InAl3O6 (space group Cm); DFT (PBEsol); computed direct gap E_g,dir 2.495 eV
HfBa₂O₄ (space group I4/mmm, No. 139), uniaxial strain ε = -3% along [001]; HSE06@PBE; computed direct gap E_g,dir 5.298 eV
Hf2Zr4Ni3Pt3Ge6 (space group P-4m2); PBE+SOC; computed direct gap E_g,dir 0.317 eV
SnSSe (space group P2/m); PBE0@PBE; computed direct gap E_g,dir 2.234 eV
cubic GaN; DFT (PBE); computed direct gap E_g,dir 1.563 eV [lab value: band gap = 3.3 eV (cubic)]
Sn₃MgO₄ (space group P4mm, No. 99); DFT-LDA; computed direct gap E_g,dir 1.768 eV
ScGe₂SbSe₅ (space group P3m1, No. 156), uniaxial strain ε = +3% along [11̄00]; GLLB-SC; computed direct gap E_g,dir 1.056 eV
rock-salt CaTe (space group Fm-3m); GW (G0W0 from PBE); computed direct gap E_g,dir 4.009 eV
InBr (space group Cmcm, No. 63), in the unit cell of InI; GW (G0W0 from PBE); computed direct gap E_g,dir 2.457 eV [lab value: unstrained InBr (Cmcm): smallest direct gap = 2.33 eV (2 K, polarised reflection)]
Li₇SbO₆ (space group R3, No. 146); HSE06@PBE; computed direct gap E_g,dir 5.588 eV
alpha-MgCl2 (space group R-3m); HSE06@PBE; computed direct gap E_g,dir 6.962 eV [lab value: band gap = 7.5 eV (estimated from Cl K X-ray emission and absorption spectra)]
TaNb2VO10 (space group P4mm); LAK; computed direct gap E_g,dir 0.616 eV
Al3Ta3N8 (space group P-6); HSE06@PBE; computed direct gap E_g,dir 3.098 eV
α-GaPO₄ (space group P3₁21, No. 152), external pressure of 16 GPa; r2SCAN meta-GGA; computed direct gap E_g,dir 5.899 eV [lab value: GaPO4 (P3121) at ambient pressure: band gap = 7.1 eV]
Al₄P₃As (space group Amm2, No. 38); HSE06@PBE; computed direct gap E_g,dir 2.140 eV
InScN₂ (space group P4/mmm, No. 123), +3.38% [100]/[001] shear strain; WC; computed direct gap E_g,dir 0.685 eV
4H-ZnS (space group P63mc); DFT (PBEsol); computed direct gap E_g,dir 2.115 eV [lab value: band gap = 3.85 eV (4H)]
MgPbSSe (space group R3m, No. 160); rev-vdW-DF2; computed direct gap E_g,dir 1.651 eV
HgZnSSe (space group R3m, No. 160), +1% (0001) biaxial strain; HSE06@PBE; computed direct gap E_g,dir 1.190 eV
Ti₂HfSrBa₂O₉ (space group Cmmm, No. 65), +2% (001) biaxial strain; DFT (PBE); computed direct gap E_g,dir 2.133 eV
TiGeSi₂N₄O₂ (space group P1, No. 1), uniaxial strain ε = +1% along [010]; HSEsol; computed direct gap E_g,dir 4.110 eV
BiLa₂F₂Cl (space group P4mm, No. 99); rVV10; computed direct gap E_g,dir 0.178 eV
InSc₂YN₄ (space group R3m, No. 160); PW91; computed direct gap E_g,dir 1.580 eV
ZnCd₃Se₄ (space group P3m1, No. 156), uniaxial strain ε = +4.5% along [112̄0]; HSE06 hybrid DFT; computed direct gap E_g,dir 1.615 eV